Computed values

When O₈SnV₃ (P1) is calculated with DFT-PBEsol (remark: doubtful: it relaxed to a cell whose proportions differ from the given one's by over 8%), the average DOS within approximately ±0.4 eV of the Fermi level is 0.392 states/eV per atom, the electron spin polarization in an energy window around E_F is 82.42 % and the largest on-site spin moment is 0.949 Bohr magnetons.
When a (100)-oriented FeIr₂Rh surface (I4/mmm) (7.6 Å thick) is calculated with DFT (LDA), the average DOS within approximately ±0.2 eV of the Fermi level is 1.288 states/eV per atom, the electron spin polarization in an energy window around E_F is -3.75 % and the largest on-site spin moment is 2.955 Bohr magnetons.
We ran PET-OMat-S (machine-learned potential) on Al₂Cu₃Mo (C2) and found that its V/N is 13.7 Å³ per atom.
When the (001) surface of Zr2RhAu6 (C2/m) (18.7 Å film) is calculated with DFT-HSE06, the E_vac − E_F is 4.62 eV.
We ran DFT-r2SCAN on the (100) surface of La4Ag3Sn (I4/mmm) (8.1 Å film) and found that its calculated E_gap is 0.00 eV.
When the Li_{Zn} defect in AuIrRhZn₃Zr₃ (P3) (1/9 substitution) is calculated with DFT-HSE06, the substitution energy is 0.60 eV.
When the Li_{Se} defect (site 2 of 2) in gamma-GaSe (1/14 substitution) is calculated with rVV10 (remark: doubtful), the total spin magnetic moment of the cell is 0.322 Bohr magnetons and the largest on-site spin moment is 0.024 Bohr magnetons.
We ran MEAM (force field) on a (100)-oriented Co₃Ni surface (Pmmn) (6.0 Å thick) and found that its surface energy γ is 1.77 J m-2.
When Cd₄CsO₂Rb₃Se₄ (P1) is calculated with DFT-HSE06, the mean Rb–neighbor distance (2 nearest neighbors) is 2.990 Å.
When the Rb_{Sr} defect in O₅SrV₂ (P2₁/m) (1/4 substitution) is calculated with r²SCAN+rVV10 (remark: doubtful), the total spin magnetic moment of the cell is 0.006 Bohr magnetons and the largest on-site spin moment is 0.763 Bohr magnetons.
In experiments on AcOBr (P4/nmm), the volume is 22.62 Å³/atom (diffraction). When AcOBr (P4/nmm) is calculated with DFT-HSE06, the V/N is 23.5 Å³ per atom.
We ran r²SCAN+rVV10 on Mn substituting for Ti in TiNi7 (Fm-3m) (1 in 4) (remark: doubtful: it includes the strain energy of another functional's geometry) and found that its substitution energy is 0.63 eV.
We ran DFT-PBEsol on the Cl_{Te} defect in zincblende BeTe (1/27 substitution) (remark: doubtful) and found that its substitution energy is 1.09 eV.
We ran PBEsol+D3(BJ) on a (010)-oriented Ga₃In₂P₂Sb₃ surface (Cm) (4.2 Å thick) and found that its ionization potential is 5.00 eV.
We ran DFT-r2SCAN on Li substituting for Hg in MgHgSe2 (P21/m) (25% Li) and found that its lattice constant a is 3.862 Å, its lattice parameter b is 6.921 Å, its length of lattice vector c is 7.218 Å, its average of the 3 shortest interatomic distances from the doping site is 2.436 Å and its ΔV_atom/V_atom is -2.506 %.
When a (101̄0)-oriented Cu₄Si₂Ti₃ surface (P6̄2m) (20.9 Å thick) is calculated with DFT-HSE06, the average DOS within approximately ±0.2 eV of the Fermi level is 0.338 states/eV per atom.
When the Pd_{Ni} defect (site 2 of 3) in CoNi₅ (Cmmm) (1/30 substitution) is calculated with DFT-PBEsol, the lattice constant a is 3.482 Å, the lattice parameter b is 10.46 Å, the length of lattice vector c is 3.472 Å, the average of the 12 shortest interatomic distances from the doping site is 2.509 Å and the ΔV_atom/V_atom is 1.300 %.
We ran PET-OMAD-S (machine-learned potential) on TiW₈ (I4/mmm) and found that its lowest zone-centre optic mode frequency (negative when imaginary) is 112.0 cm-1.
When CdP₂Pb (I4̄2d) is calculated with DFT-HSE06, the calculated E_gap is 0.18 eV.
We ran DFT-HSE06 on a (010)-oriented Al₅HfRh₆ surface (Cmmm) (18.9 Å thick) and found that its average DOS within approximately ±0.2 eV of the Fermi level is 0.329 states/eV per atom.
We ran DFT-r2SCAN on O₃S₃Si₂Sr₂ (Fmmm) and found that its average DOS within approximately ±0.4 eV of the Fermi level is 0.163 states/eV per atom.
We ran DFT-HSE06 on a (101̄0)-oriented CdMgS₃Zn surface (P6₃mc) (10.3 Å thick) and found that its calculated E_gap is 1.00 eV.
We ran r²SCAN+rVV10 on a (101̄0)-oriented MnNiSe₂ surface (P3̄m1) (9.4 Å thick) and found that its net magnetization is 1.60 Bohr magnetons per atom.
Measurements on Zn4B6O13 (I-43m) find a band gap of 5.8 eV. We ran HSE12 on Zn4B6O13 (I-43m) and found that its calculated largest eigenvalue gap in the neighborhood of the Fermi level is 6.025 eV and its calculated occupied-unoccupied gap is 6.025 eV.
When the V_{Au}[0] defect in Ag₄Au₄Sn (I4/mmm) (27-atom host supercell, chemical potentials taken from the elemental phases) is calculated with MS-B86bl (remark: doubtful: it includes the strain energy of another functional's geometry), the energy of formation is 0.68 eV.
When a sheet of InSbGeTe4 (R3m) (2 layers) is calculated with optPBE-vdW (remark: doubtful), the E_vac − E_CBM is 5.36 eV.
When the Ga_{Ta} defect in PdTa (P4/nmm) (1/16 substitution) is calculated with DFT-r2SCAN, the substitution energy is -0.21 eV.
We ran DFT-PBEsol on a neutral Zn vacancy in ScZnRhO4 (Imma) (28-atom cell) (remark: doubtful: the moment doesn't fit the electron count, so bands are partly filled on this k-mesh) and found that its total spin magnetic moment of the cell is 1.174 Bohr magnetons and its largest on-site spin moment is 0.208 Bohr magnetons.
When a (110)-oriented CrNi₅Zn₄ surface (P4/mmm) (3.6 Å thick) is calculated with DFT-HSE06, the average DOS within approximately ±0.2 eV of the Fermi level is 0.479 states/eV per atom.
When a (010)-oriented Se₃Sn₂ surface (Pnma) (6.0 Å thick) is calculated with DFT (LDA) (remark: doubtful: the cells may differ in a second way, such as a distortion that only some of them made, so their differences needn't come from the stated change), the ionization potential is 5.85 eV.
When MnPd4Cu4 (I4/mmm) is calculated with DFT-HSE06, the net magnetization is 0.52 Bohr magnetons per atom.
We ran EAM (force field) on Co3Ni2Ag (P-6m2) (remark: without LO-TO splitting) and found that its top zone-centre optical mode is 304 cm-1.